Simulation summary

Co3Mn (P-6m2, no. 187) by rVV10 (remark: doubtful) -> elastic stiffness coefficient c12 172.1 GPa, elastic stiffness coefficient c13 103.4 GPa, elastic stiffness coefficient c33 405.5 GPa, elastic stiffness coefficient c44 107.8 GPa, max. atomic spin moment m_s 1.582 μB, MAE per atom (> 0 for easy axis) 0.013 meV atom⁻¹; vs experimental value: Co0.75Mn0.25 (alloy, Fm-3m): ordered moment 0.6 μB (for Co, average moment)
MnSe (manganese(II) selenide) (P63/mmc, no. 194) by DFT (PBEsol) (remark: not the ground state) -> elastic stiffness coefficient c12 32.16 GPa, elastic stiffness coefficient c13 21.47 GPa, elastic stiffness coefficient c33 76.88 GPa, elastic stiffness coefficient c44 39.09 GPa, max. atomic spin moment m_s 3.583 μB, Poisson's ratio (Hill) 0.208
MnNbNi2 (I4/mmm, no. 139), fixed MoMnNi2 cell by DFT (PBEsol) -> elastic stiffness coefficient c12 250.1 GPa, elastic stiffness coefficient c13 193.1 GPa, elastic stiffness coefficient c33 404.3 GPa, elastic stiffness coefficient c44 150.4 GPa, max. atomic spin moment m_s 1.853 μB, Poisson's ratio (Hill) 0.317
Rh2CoPb (I4/mmm) by r2SCAN meta-GGA (remark: doubtful: it relaxed to a cell whose proportions differ from the given one's by over 8%) -> elastic stiffness coefficient c12 122.1 GPa, elastic stiffness coefficient c13 174.1 GPa, elastic stiffness coefficient c33 205.3 GPa, elastic stiffness coefficient c44 79.05 GPa, max. atomic spin moment m_s 2.114 μB, Poisson's ratio (Hill) 0.383
Co2CuNi (I-4m2, no. 119) by DFT-LDA -> elastic stiffness coefficient c12 200.8 GPa, elastic stiffness coefficient c13 206.8 GPa, elastic stiffness coefficient c33 325.1 GPa, elastic stiffness coefficient c44 151.5 GPa, max. atomic spin moment m_s 1.577 μB, MAE per atom (> 0 for easy axis) -0.013 meV atom⁻¹
CaGeNi2Si (P4/nmm, no. 129) by DFT (PBEsol) (remark: doubtful) -> elastic stiffness coefficient c12 60.92 GPa
CdFe2Mn (P4/mmm, no. 123) by DFT (PBEsol) -> elastic stiffness coefficient c12 144.4 GPa, elastic stiffness coefficient c13 104.9 GPa, elastic stiffness coefficient c33 188.7 GPa, elastic stiffness coefficient c44 84.31 GPa, max. atomic spin moment m_s 3.201 μB, MAE per atom (> 0 for easy axis) -0.050 meV atom⁻¹
GaMn2Ta (P4/mmm, no. 123) by DFT (PBEsol) -> elastic stiffness coefficient c12 130.2 GPa, elastic stiffness coefficient c13 174.6 GPa, elastic stiffness coefficient c33 270.3 GPa, elastic stiffness coefficient c44 134.2 GPa, max. atomic spin moment m_s 1.271 μB, MAE per atom (> 0 for easy axis) 0.317 meV atom⁻¹